Simulation summary

crystal  symmetry  system  theory  remark  result  measured
K2Pb2Si2O7  P-3  -  MACE-MPA-0 (machine-learned potential)  without LO-TO splitting  ω_max(Γ) 949 cm⁻¹  -
Sn₃SiGe₂C₆  Cm  (010) face, 15.3-Å-thick slab  GGA-PBE  -  computed direct band gap 0.658 eV  -
ZnO  F-43m  (110) surface, 8.0 Å film  GGA-PBEsol  -  surface energy per unit area 1.05 J m-2  -
Ga₅AlP₂NAs₃  Pm  -  GFN1-xTB (tight binding)  -  polycrystalline transverse sound velocity 2.749 km s⁻¹; elastic-constant Debye temperature T_D 330.0 K  -
InTe  P63/mmc  sheet, 2 layers  HSE06@PBE  -  valence band maximum below the vacuum level 5.31 eV  -
MoW₂O₉  Cmmm  -  r²SCAN  -  mass density 5.638 g/cm^3; avg. NN distance r_NN 1.898 Å; lattice parameter a 7.383 Å; lattice constant b 12.78 Å; unit-cell edge length c 3.795 Å; mean separation ⟨d⟩ between tungsten and its 6 closest neighbors 1.900 Å  -
Zr3NbC4  R-3m  -  GGA-PBE  -  electronic density of states near the Fermi level (within about 0.4 eV) 0.250 states/eV per atom  -
MnFe₂Co  P4mm  -  GGA-PBEsol  -  electronic density of states near the Fermi level (within about 0.2 eV) 0.760 states/eV per atom; Fermi-surface average of v_F 2.371 10⁵ m/s; spin polarisation of the electronic states near the Fermi level 49.97 %; maximum site-projected spin moment 2.572 μ_B  -
ordered LiBr₀.₅Cl₀.₅  P4/mmm  -  RPBE+D3  -  average high-frequency dielectric constant 3.125; long-wavelength index of refraction (isotropic average) 1.768; birefringence (n_e − n_o) -0.006  -
ε-W₂C  -  neutral Hᵢ defect, 27-site supercell, μ_W at the W-rich limit  SCAN  doubtful: it includes the strain energy of another functional's geometry  formation energy 0.56 eV  -
WZrSi₂  Pmc2₁  (010) face, 10.0-Å-thick slab  optB88-vdW  -  electronic density of states near the Fermi level (within about 0.2 eV) 0.556 states/eV per atom  -
α-quartz GeO₂  -  (0001) face, 5.7-Å-thick slab  HSE06@PBE  -  valence band maximum below the vacuum level 9.52 eV  -
ordered Hg₀.₅Zn₀.₅S  R3m  neutral Zn_Hg defect, 28-atom cell, μ_i = μ_i(pure element)  GGA-PBE  -  formation energy -1.47 eV  -
beta-Sn3N4  P63/m  (0001) surface, 6.9 Å film  DFT-LDA  doubtful: it includes the strain energy of another functional's geometry  surface energy per unit area 1.80 J m-2  -
antifluorite Li2S  Fm-3m  neutral H interstitial, 48-atom cell  r²SCAN  -  net magnetic moment of the simulation cell (spin only) 1 μ_B  -
MoTe₂  P2₁/m  As_Te defect (site 2 of 4), 12.5% As doping  rVV10  -  electronic density of states near the Fermi level (within about 0.4 eV) 0.416 states/eV per atom  -
HfPt2S6  P-31m  sheet, 2 layers  GGA-PBEsol  -  valence band maximum below the vacuum level 5.99 eV  -
tetragonal BaFe₂As₂  -  (100) face, 9.8-Å-thick slab  r2SCAN+rVV10  doubtful  electronic density of states near the Fermi level (within about 0.2 eV) 0.806 states/eV per atom  -
TiTaNb₂N₄  P3m1  neutral Va_N defect (next to 3 Nb and 3 Ta), 32-atom cell, μ_i = μ_i(pure element)  optB88-vdW  doubtful: it includes the strain energy of another functional's geometry  formation energy 4.70 eV  -
Ge₂As₂Te₅  P3̄m1  -  rVV10  -  lattice parameter a 4.224 Å; unit-cell edge length c 16.92 Å  a = 4.084, c = 17.01 Å (trigonal)
MnP-type NiGe  -  (010) face, 7.0-Å-thick slab  r²SCAN  -  electron work function 4.65 eV  -
TiReSi  P-62m  neutral Ti vacancy, 27-atom cell, from the pure elements  GGA-PBE  -  formation energy 4.47 eV  -
NaLiTaNbS₆  R3  -  GGA-PBE  -  electron effective mass m* 0.61 m0  -
MnHgSe2  Cm  Cr substituting for Mn, 1 in 8  GGA-PBE  -  lattice parameter a 7.376 Å; lattice constant b 4.301 Å; unit-cell edge length c 7.360 Å; mean distance between the dopant and its 4 nearest neighbours 2.530 Å; change in cell volume per atom -0.212 %  -
Mg₃ZnGe₂O₈  P3̄m1  -  MACE-MPA-0+D3(BJ) (machine-learned potential)  -  G_H 46.69 GPa; Hill-averaged Young's modulus 123.6 GPa; second-order elastic constant C11 160.5 GPa; second-order elastic constant C12 92.81 GPa; second-order elastic constant C13 62.84 GPa; second-order elastic constant C33 321.3 GPa  -
LaTeF  P4/nmm  (100) surface, 8.5 Å film  GGA-PBEsol  -  electron affinity χ 3.53 eV  -
alpha-GeS  -  isolated sheet, number of layers: 1  rev-vdW-DF2  -  computed band gap 1.58 eV  GeS (Pnma): band gap 1.6 eV (nanostructure, 60 layers, absorption edge)
HfSiO4  I41/amd  N substituting for O, 1 in 24  GGA-PBE  -  net magnetic moment of the simulation cell (spin only) 1 μ_B; maximum site-projected spin moment 0.493 μ_B  -
InGaAl₂O₆  R3  neutral Va_Ga defect, 40-atom supercell  revPBE+D3(BJ)  -  computed maximum gap around the Fermi energy 3.244 eV; computed gap between the highest occupied and lowest unoccupied levels 0.000 eV  -
FeB-type TiSi  Pnma  (010) face, 7.3-Å-thick slab  PET-OMAD-S (machine-learned potential)  -  surface energy per unit area 2.15 J m-2  -
Zr  Fm3̄m  (001) face, 6.8-Å-thick slab  r²SCAN  -  computed band gap 0.00 eV  bulk Zr (hexagonal, P63/mmc): band gap 0 eV (a metal, no gap)
FePdNi  Imm2  (010) face, 8.8-Å-thick slab  GGA-PBEsol  -  electronic density of states near the Fermi level (within about 0.2 eV) 1.069 states/eV per atom; spin polarisation of the electronic states near the Fermi level -67.46 %; maximum site-projected spin moment 3.042 μ_B  -